Computed values

crystal & space group & system & functional & result & measured \\
\hline
Ba2Mg(BO3)2 & R-3m & - & r²SCAN & cell volume per atom 12.4 Å3/atom & volume = 12.38 Å³/atom (diffraction) \\
ThGe(PO$_{4}$)$_{2}$ & P$\bar{1}$ & spin-restricted & r²SCAN & cell volume per atom 13.1 Å3/atom & - \\
ScHfV2Si2 & I4mm & (001) surface & r²SCAN & surface energy σ 1.49 J m-2 & - \\
Re$_{3}$Se$_{4}$Br & P2$_{1}$/c & - & r2SCAN+rVV10 & heat of formation -0.50 eV atom⁻¹ & - \\
F–Si(O)–O–Si–CH$_{3}$ surface dimer (ε = +1%) & - & - & VASP (PBE, initial state) & oxygen 1s binding-energy shift ΔE$_{B}$ -0.32 eV; ΔE$_{B}$(Si 2p) of the left atom 1.06 eV; right-atom Si 2p core level shift 0.35 eV & - \\
alpha-tantalum oxyphosphate & - & - & r²SCAN & heat of formation -2.79 eV atom⁻¹ & - \\
ordered Ba$_{0.5}$Ca$_{0.5}$MgSi & P4/nmm & - & GGA-PBE & density 3.01 g cm⁻³; decomposition energy ΔE$_{d}$ (compound minus competing phases) 22 meV/atom; crystal binding energy relative to isolated atoms 3.05 eV atom⁻¹; total DOS at the Fermi energy 0.10 per eV per atom & - \\
CsThAu$_{4}$ & R3m & (0001)-oriented surface & r²SCAN & surface energy σ 0.24 J m-2 & - \\
ZrO2: monoclinic ZrO2 with 2 O, 1 Si and 1 H added, and 1 Zr removed, in charge state −1, structure ad84d1 & - & - & our DFT code (PBEsol) & energy relative to the initial configuration -0.64 eV & - \\
tetragonal bismuth oxybromide & P4/nmm & - & r2SCAN with spin-orbit coupling & E$_{g}$ (r2SCAN+SOC) 2.20 eV & band gap = 2.64 eV (PbFCl type) \\
K$_{2}$PtF$_{4}$ & C2/m & - & HSE & computed band gap 4.86 eV & - \\
vaterite-type yttrium borate & C2/c & - & r²SCAN & cell volume per atom 10.9 Å3/atom & YBO3 (Cmcm): volume = 10.89 Å³/atom (diffraction) \\
MoO$_{2}$Cl$_{2}$ (molybdenum dichloride dioxide) & Cc & - & r2SCAN+D4 & density 3.12 g cm⁻³; decomposition energy ΔE$_{d}$ (compound minus competing phases) -41 meV/atom & MoO2Cl2 (phase not stated): density = 3.31 g/cm³ (290 K) \\
K2BeO2 & P21/c & - & r2SCAN+rVV10 & density 2.55 g cm⁻³; decomposition energy ΔE$_{d}$ (compound minus competing phases) 21 meV/atom; crystal binding energy relative to isolated atoms 4.31 eV atom⁻¹ & - \\
B19 VPt & - & (100)-oriented surface & GGA-PBE & surface energy σ 2.12 J m-2 & - \\
Bi$_{2}$O$_{2}$Te (bismuth oxytelluride) & I4/mmm & - & r2SCAN+rVV10 & density 9.58 g cm⁻³; decomposition energy ΔE$_{d}$ (compound minus competing phases) -32 meV/atom; crystal binding energy relative to isolated atoms 3.68 eV atom⁻¹ & - \\
BaScCu4 & P6/mmm & - & r²SCAN & cell volume per atom 20.0 Å3/atom & - \\
NdNi2SnSb & P4/nmm & (100) surface & learned potential, on a structure that it relaxed and DFT didn't & MLIP adsorption energy E$_{ads}$ of H at the MLIP-relaxed geometry -0.72 eV; CH$_{3}$ adsorption energy from relaxation with a machine-learned potential 0.17 eV; difference in adsorption energies (H minus CH$_{3}$) from geometry optimisation with a machine-learned force field -0.89 eV & - \\
HfNI (hafnium nitride iodide) & R$\bar{3}$m & - & r²SCAN & ion-clamped dielectric constant (r²SCAN) 6.22 & - \\
SrSc$_{2}$Se$_{4}$ & Pnma & - & the study of doping limits (r2SCAN+rVV10, against HSE06's band edges) & p-type doping limit above the VBM -0.20 eV; upper limit of the Fermi level under n-type doping, measured down from the CBM -0.42 eV & - \\
CsLaRu$_{4}$Ge$_{4}$ & P4/mmm & - & GGA-PBE & density 7.06 g cm⁻³; decomposition energy ΔE$_{d}$ (compound minus competing phases) 82 meV/atom; crystal binding energy relative to isolated atoms 5.05 eV atom⁻¹; total DOS at the Fermi energy 0.78 per eV per atom & - \\
LaThAl$_{6}$ & P$\bar{6}$m2 & - & r²SCAN & heat of formation -0.46 eV atom⁻¹ & - \\
YInF$_{6}$ & P$\bar{6}$ & - & r2SCAN+rVV10 & m*$_{DOS}$,e 0.65 mₑ; m*$_{e}$ along the lightest axis 0.54 mₑ; largest principal value of the conduction-band effective mass tensor 0.74 mₑ; CB to CB+1 separation ΔE at the CBM k-point 3.79 eV; hole DOS mass 13.44 mₑ; minimum eigenvalue of the hole effective-mass tensor 7.31 mₑ & - \\
ReGa$_{4}$ & Im$\bar{3}$m & (110)-oriented surface & r²SCAN & surface energy σ 1.14 J m-2 & - \\
Ba$_{3}$RhO & Pnma & - & r2SCAN+rVV10 & total magnetic moment per atom 0.00 Bohr magnetons per atom & - \\
Hg(NO$_{3}$)$_{2}$ & Ccce & - & r2SCAN+rVV10 & heat of formation -0.30 eV atom⁻¹ & - \\
rock-salt ZrC & Fm-3m & (100) surface & GGA-PBE & electron work function 4.09 eV & ZrC (Fm-3m): work function = 3.8 eV \\
BP containing 10^18.95 Be atoms/cm³, grown at 1100 °C and anion richness 0.15 (0 = anion-poor, 1 = anion-rich) & - & - & our DFT code (r2SCAN) & log₁₀ of the hole density in cm⁻³ 18.77; acceptor binding energy 0.0727 eV; log10 of the solubility limit in cm⁻³ 19.44; solute supersaturation Δμ -0.256 eV & - \\
Ge on strained Ga$_{3}$InAs$_{4}$ (ε = −1%, cation first) & - & - & GGA-PBEsol & absolute barrier strain 0.601 % & - \\
GaP(110) surface with an overlayer of silver & - & - & our DFT code (r2SCAN) & Φ$_{Bn}$ 1.54 eV & Ag on GaP: Schottky barrier for electrons = 1.2 eV (300 K, n-type, highest reported value) \\
MoB$_{2}$P$_{4}$ & P6$_{3}$/mmc & (10$\bar{1}$0)-oriented surface & r²SCAN & surface energy σ 1.71 J m-2 & - \\
RhF$_{3}$ (rhodium trifluoride) & R$\bar{3}$c & - & r²SCAN & heat of formation -1.81 eV atom⁻¹ & formation enthalpy = -143.6 kcal/mol (298 K) \\